DFT results

[r2SCAN] In2AlN3 (indium aluminum nitride) (P3m1): unit-cell parameter a = 3.381 Å, c = 8.388 Å, calculated density = 5.973 g/cc, mean distance to the closest neighbouring atom = 2.017 Å, smallest first-neighbour distance of nitrogen = 1.857 Å, longest N bond length in the first coordination shell = 2.189 Å
[r2SCAN] SrGa2B2N (I4/mmm), pressurized to 5 GPa: unit-cell parameter a = 3.753 Å, c = 10.98 Å, calculated density = 5.638 g/cc, mean distance to the closest neighbouring atom = 1.916 Å, average Ga-site bond length (4 nearest neighbors) = 2.302 Å
[r2SCAN] intermetallic Nb2CuAl3 (R-3m): unit-cell parameter a = 5.127 Å, c = 11.92 Å, calculated density = 6.064 g/cc, mean distance to the closest neighbouring atom = 2.618 Å, mean Nb–neighbor distance (16 nearest neighbors) = 2.989 Å
[r2SCAN] Ti4CuGaN2 (titanium copper gallium nitride) (P-6m2): unit-cell parameter a = 2.984 Å, c = 13.11 Å, calculated density = 5.792 g/cc, mean distance to the closest neighbouring atom = 2.239 Å
[r2SCAN] TaW2N3 (tantalum tungsten nitride) (Cm): unit-cell parameter a = 7.617 Å, lattice constant b = 2.885 Å, c = 5.766 Å, calculated density = 15.76 g/cc, mean distance to the closest neighbouring atom = 2.188 Å, β (conventional cell) = 100.9 degrees
[r2SCAN] LaPtGe3 (I4mm), +1.5% uniaxial strain along [001]: unit-cell parameter a = 4.518 Å, c = 10.00 Å, calculated density = 8.975 g/cc, mean distance to the closest neighbouring atom = 2.647 Å, smallest first-neighbour distance of germanium = 2.478 Å, longest Ge bond length in the first coordination shell = 2.684 Å
[r2SCAN] ZnHfO3 (zinc hafnium oxide) (R-3): unit-cell parameter a = 5.334 Å, c = 14.04 Å, calculated density = 8.407 g/cc, mean distance to the closest neighbouring atom = 2.032 Å
[r2SCAN] SnC (P3m1), +1.6% biaxial strain in the (0001) plane: unit-cell parameter a = 3.624 Å, c = 29.00 Å, calculated density = 6.580 g/cc, mean distance to the closest neighbouring atom = 2.193 Å, smallest first-neighbour distance of tin = 2.190 Å, longest Sn bond length in the first coordination shell = 2.210 Å
[r²SCAN+D3(BJ)] 4H-GaSe, uniaxial strain ε = +1% along [11-20]: unit-cell parameter a = 3.757 Å, c = 32.11 Å, calculated density = 5.000 g/cc, mean distance to the closest neighbouring atom = 2.443 Å, smallest first-neighbour distance of gallium = 2.430 Å, longest Ga bond length in the first coordination shell = 2.463 Å; vs observed: unstrained GaSe (4-layer polytype, P63mc): a = 3.755, c = 31.99 Å (crystal structure determination); unstrained GaSe (hexagonal, layered): density = 5.03 g/cm³
[r2SCAN] CuSbAs2 (I-42d): unit-cell parameter a = 5.768 Å, c = 11.62 Å, calculated density = 5.756 g/cc, mean distance to the closest neighbouring atom = 2.440 Å
[r2SCAN] GaAlB2Sb4 (Pmm2), +1% equibiaxial strain in (001): unit-cell parameter a = 4.041 Å, lattice constant b = 8.082 Å, c = 5.799 Å, calculated density = 5.308 g/cc, mean distance to the closest neighbouring atom = 2.434 Å, smallest first-neighbour distance of antimony = 2.373 Å
[HSE06] wurtzite SiGe, pressurized to 1 GPa: unit-cell parameter a = 3.895 Å, c = 6.431 Å, calculated density = 3.959 g/cc, mean distance to the closest neighbouring atom = 2.390 Å, smallest first-neighbour distance of germanium = 2.390 Å, longest Ge bond length in the first coordination shell = 2.406 Å